FeB-type TiSi (Pnma), +1% uniaxial strain along [010] / PET-OMat-S (machine-learned potential) / average volume per atom 15.0 Å³ per atom
NbMoGe2Si2 (Pm) / SCAN / DOS near EF (about ±0.4 eV) 0.316 states/eV per atom
AlBAsSb (Pmm2) / DFT-LDA / DOS near EF (about ±0.2 eV) 0.052 states/eV per atom
PtAuNi2Si2 (P3m1), -1.5% biaxial strain in the (0001) plane / r2SCAN meta-GGA / calculated VBM–CBM gap 0.00 eV
HgBa₂CuO₄ (P4/mmm) / DFT-LDA / DOS near EF (about ±0.2 eV) 0.096 states/eV per atom
PbGeCTe (R3m) / optB88-vdW (remark: doubtful) / DOS near EF (about ±0.2 eV) 0.139 states/eV per atom
Nb3W3C2N4 (Cm), +1.5% biaxial strain in the (001) plane / r2SCAN meta-GGA / DOS near EF (about ±0.4 eV) 0.156 states/eV per atom / average in-plane stress (tensile positive) 10.32 GPa
ordered Si₀.₅Ge₀.₅ (I4̄m2), -2.4% equibiaxial strain in (001) / DFT (PBEsol) (remark: doubtful) / minimum optical phonon frequency ω_min at the Γ point (imaginary modes negative) 70.21 1/cm
CsCl-type ruthenium aluminide, constrained to the RuGa lattice / DFT (PBEsol) / DOS near EF (about ±0.2 eV) 0.796 states/eV per atom / average vF 5.578 10⁵ m/s / VRH shear modulus G 110.5 GPa / VRH Young's modulus 281.6 GPa / C11 322.2 GPa / C12 150.2 GPa [experiment: unstrained RuAl (Pm-3m): shear modulus = 106 GPa (polycrystal, experimental column of Table 8); unstrained RuAl (B2, Pm-3m): Young's modulus = 267 GPa]
ScBi₂FeO₆ (R3) / WC / maximum atom-resolved spin moment 3.900 μ_B
SrPbZrHfO6 (Pm) / SevenNet-l3i5 (machine-learned potential) / ΔEf -2.89 eV per atom
sodium ferrite (C2/m), uniaxial strain ε = +2% along [001] / PET-OMat-S (machine-learned potential) (remark: doubtful) / elastic strain energy 2.007 meV atom⁻¹ / uniaxial normal stress (compression negative) 2.892 GPa